SiO2 in C2 / PBEsol / average volume per atom: 17.3 A^3/atom; vs experiment: SiO2 (P3221): volume = 12.54 Å³/atom (diffraction)
KCd4P3 in R-3m / PBEsol / average volume per atom: 23.7 A^3/atom; vs experiment: volume = 24.20 Å³/atom (200 K, diffraction)
BaHfS3 in I4/mcm / MACE-MPA-0 (machine-learned potential) / average volume per atom: 24.7 A^3/atom
CoCu3 in Pmmm, +2% biaxial strain in the (001) plane / MEAM (force field) / average volume per atom: 12.1 A^3/atom
Fe2Co3Ni3 in P-4m2, (001) biaxial strain, ε = -1.6% / PBE / average volume per atom: 10.9 A^3/atom
V4Al13Ge4 in F-43m / PBE / average volume per atom: 16.9 A^3/atom
SbB3O6 in C2 / SevenNet-l3i5 (machine-learned potential) / average volume per atom: 11.8 A^3/atom
YF3 in Pnma, +4.5% biaxial strain in the (001) plane / PET-OMAD-S (machine-learned potential) / average volume per atom: 12.3 A^3/atom; vs experiment: unstrained YF3 (Pnma): volume = 11.96 Å³/atom (diffraction)
Ba3NiP2O9 in P63/mmc / PBE+U / average volume per atom: 12.3 A^3/atom
ilmenite-type LiTaO3 in R-3 / SevenNet-0+D3(BJ) (machine-learned potential) / average volume per atom: 11.1 A^3/atom; vs experiment: LiTaO3 (R3c): volume = 10.57 Å³/atom (293 K, diffraction)
ordered In0.25Ga0.75Se in P3m1, (0001) biaxial strain, ε = -0.5% / PBEsol+D3 / average volume per atom: 24.5 A^3/atom
WP in P-6m2, uniaxially strained by -2% along [11-20] / PBE / average volume per atom: 14.5 A^3/atom; vs experiment: unstrained WP (Pnma): volume = 14.39 Å³/atom (diffraction)
Zr4In2BO in P-3m1, at a pressure of 4 GPa / PBEsol / average volume per atom: 17.6 A^3/atom
WMo3Te8 in Pmm2 / rev-vdW-DF2 / average volume per atom: 25.6 A^3/atom
B1 ZnO, (111) biaxial strain, ε = +1% / LDA / average volume per atom: 9.5 A^3/atom; vs experiment: unstrained ZnO (P63mc): volume = 11.80 Å³/atom (diffraction)
Ge2SbGaSe5 in P3m1 / rev-vdW-DF2 / average volume per atom: 23.5 A^3/atom
RbCaInP2 in P-4m2 / PBE+D3 / average volume per atom: 33.5 A^3/atom
bracewellite (HCrO2) / MACE-MPA-0 (machine-learned potential) / average volume per atom: 8.4 A^3/atom; vs experiment: HCrO2 (Pmn21): volume = 7.82 Å³/atom (diffraction)
MoSnS4 in P2/m / r2SCAN+rVV10 / average volume per atom: 20.9 A^3/atom
rutile TiO2 in P4_2/mnm, uniaxially strained by +1.2% along [001] / Buckingham (force field) / average volume per atom: 10.2 A^3/atom; vs experiment: unstrained TiO2 (P42/mnm): volume = 10.41 Å³/atom (diffraction)
Au2CuSn3 in C2/m, (100) biaxial strain, ε = -2.4% / PET-MAD-S 1.6 (machine-learned potential) / average volume per atom: 21.0 A^3/atom
BaPbRu2O6 in P4/nbm / PBE / average volume per atom: 13.0 A^3/atom
AgCrO2 in C2/m / PBE / average volume per atom: 12.1 A^3/atom; vs experiment: AgCrO2 (R-3m): volume = 11.90 Å³/atom (diffraction)
HfTiN2O in Cm / PBEsol / average volume per atom: 10.7 A^3/atom